Task: estimate the r2SCAN+D3(BJ)-ATM result for LaBi2O4Br (P4/mmm) (+0.8% uniaxial strain along [100]).
Answer: calculated minimum direct energy gap 2.154 eV

Q: What does r²SCAN give for ZnGaPO (Pca21)?
A: The calculated minimum direct energy gap is 1.522 eV.

Q: What does HSEsol give for cadmoselite (CdSe) (-1% biaxial strain in the (10-10) plane)?
A: The calculated minimum direct energy gap is 1.488 eV, the energy relative to the unstrained structure is 1.327 meV per atom and the mean in-plane stress σ$_∥$ (positive = tensile) is -0.745 GPa.
As measured, unstrained CdSe (hexagonal, P63mc) has a band gap of 1.74 eV.

Task: estimate the HSE12s result for h-BN (P6$_3$/mmc, no. 194) (+1.2% shear strain between [11-20] and [0001]).
Answer: calculated minimum direct energy gap 6.178 eV
Experimentally, BN (hexagonal (layered), P63/mmc) has a smallest direct gap of 6.42 eV (film, 300 K, photocurrent excitation spectroscopy).

Task: estimate the HSE06 result for Al$_2$GaInN$_4$ (R3m, no. 160).
Answer: calculated minimum direct energy gap 2.212 eV

Task: estimate the HSE12s result for SiGe (P$\bar{4}$m2, no. 115) (+1% uniaxial strain along [100]).
Answer: calculated minimum direct energy gap 0.982 eV

Task: estimate the HSE06 result for HgCd$_2$Mg$_2$Te$_5$ (R3m, no. 160) (-3.6% biaxial strain in the (0001) plane, other dimensions held).
Answer: calculated minimum direct energy gap 1.494 eV, energy relative to the unstrained structure 27.79 meV per atom and mean in-plane stress σ$_∥$ (positive = tensile) -3.827 GPa

Q: What does HSE06 give for ThNa$_2$P$_2$ (P$\bar{3}$m1, no. 164) (+4.5% uniaxial strain along [0001], other dimensions held)?
A: The calculated minimum direct energy gap is 2.220 eV.

Task: estimate the HSE06 result for rhombohedral BiBaO$_3$ (-1.6% uniaxial strain along [0001]).
Answer: calculated minimum direct energy gap 2.111 eV, energy relative to the unstrained structure 1.780 meV per atom and uniaxial stress (tension positive) -2.187 GPa

Task: estimate the rev-vdW-DF2 result for Al5P4Sb (Imm2).
Answer: calculated minimum direct energy gap 0.630 eV

Task: estimate the HSE06 result for TaNaLi$_2$S$_4$ (P$\bar{4}$2m, no. 111) (+4.5% biaxial strain in the (001) plane).
Answer: calculated minimum direct energy gap 4.382 eV

Q: What does r²SCAN give for AlNbO4 (P2/c)?
A: The calculated minimum direct energy gap is 3.826 eV.

Task: estimate the HSE03 result for Cu$_2$BeCl$_4$ (I$\bar{4}$2m, no. 121) (at 8 GPa).
Answer: calculated minimum direct energy gap 4.049 eV

Q: What does HSE06 give for Ge3TiO8 (Pmmm)?
A: The calculated minimum direct energy gap is 3.062 eV.

Task: estimate the PBEsol result for PtBe$_5$ (F$\bar{4}$3m, no. 216) (+2.25% shear strain between [001] and [110]) (remark: doubtful: the gap is so narrow that the bands may be crossed or inverted).
Answer: calculated minimum direct energy gap 0.768 eV

Task: estimate the B3LYP result for Ba$_3$S$_2$Se (P$\bar{3}$m1, no. 164).
Answer: calculated minimum direct energy gap 3.591 eV

Q: What does vdW-DF-C09 give for Mg$_3$Ba$_3$Sb$_2$AsH$_3$ (R3, no. 146)?
A: The calculated minimum direct energy gap is 2.011 eV.

Q: What does B1WC give for Bi$_4$AlIn$_3$ (P$\bar{4}$m2, no. 115) (remark: doubtful: the run may have ended in a false, metastable or unconverged electronic or spin state)?
A: The calculated minimum direct energy gap is 0.405 eV.

Q: What does RS-DDH give for ZrS$_2$ (P6$_3$mc, no. 186)?
A: The calculated minimum direct energy gap is 2.412 eV.

Task: estimate the PBEsol result for PtRb$_2$F$_4$Cl$_2$ (I4/mmm, no. 139).
Answer: calculated minimum direct energy gap 1.899 eV

Task: estimate the MN12-SX result for RhAsSe (P2$_1$3, no. 198) (+1.5% biaxial strain in the (111) plane, other dimensions held).
Answer: calculated minimum direct energy gap 2.198 eV

Q: What does GLLB-SC give for AlGa$_2$As$_3$ (P3m1, no. 156) (at 2 GPa)?
A: The calculated minimum direct energy gap is 1.635 eV.

Q: What does HLE17 give for Zn$_4$HgS$_5$ (I$\bar{4}$, no. 82) (+0.8% biaxial strain in the (001) plane)?
A: The calculated minimum direct energy gap is 2.404 eV.

Task: estimate the B3LYP result for Ca4AsSeSCl (I-4m2).
Answer: calculated minimum direct energy gap 2.669 eV

Task: estimate the HSE06 result for RhCaO$_6$Cl (P312, no. 149).
Answer: calculated minimum direct energy gap 2.646 eV

Task: estimate the evGW0@r2SCAN result for Ta$_2$CaO$_6$ (C2/m, no. 12).
Answer: calculated minimum direct energy gap 6.695 eV

Task: estimate the HSE06 result for wurtzite GaP (P63mc) (-1.5% biaxial strain in the (11-20) plane).
Answer: calculated minimum direct energy gap 2.059 eV
When GaP (P63mc) is measured, the band gap is 2.19 eV (nanostructure, film, 10 K, photoluminescence excitation).

Task: estimate the PBEsol result for half-Heusler TaFeSb (F-43m).
Answer: calculated minimum direct energy gap 1.546 eV

Q: What does HISS give for Pb$_2$HgMgAs$_3$P (P1, no. 1) (on the lattice of MgHgSn2As3P)?
A: The calculated minimum direct energy gap is 0.298 eV.

Task: estimate the HSE06 result for Sr2NCl (R-3m).
Answer: calculated minimum direct energy gap 2.928 eV

Q: What does PBEsol give for MgCa$_3$PAsI$_2$ (Pm, no. 6)?
A: The calculated minimum direct energy gap is 1.377 eV.

Task: estimate the SCAN0 result for Nb$_2$SrBa$_3$O$_9$ (P$\bar{3}$m1, no. 164) (-1.5% biaxial strain in the (10-10) plane).
Answer: calculated minimum direct energy gap 5.665 eV